First-principles data

At the PBE0@PBE level, zinc tin trioxide (ZnSnO₃) [No. 155] shows a calculated band gap of 3.71 eV. Measurements on ZnSnO3 (R-3) find a band gap of 3.7 eV (powder, optical absorption).
According to HSE06@PBE, cubic CsSnBr3 [Pm-3m] (+2% uniaxial strain along [110]) has a calculated band gap of 1.22 eV.
At the PBE+D3 level, Sr₂Cu₃O₅ (strontium copper oxide) [No. 71] (biaxial ε_∥ = -3%, (100) plane) shows a calculated band gap of 0.00 eV.
At the HSE06@PBE level, ClNPbZn [No. 156] (biaxial ε_∥ = -3%, (0001) plane) shows a calculated band gap of 2.21 eV.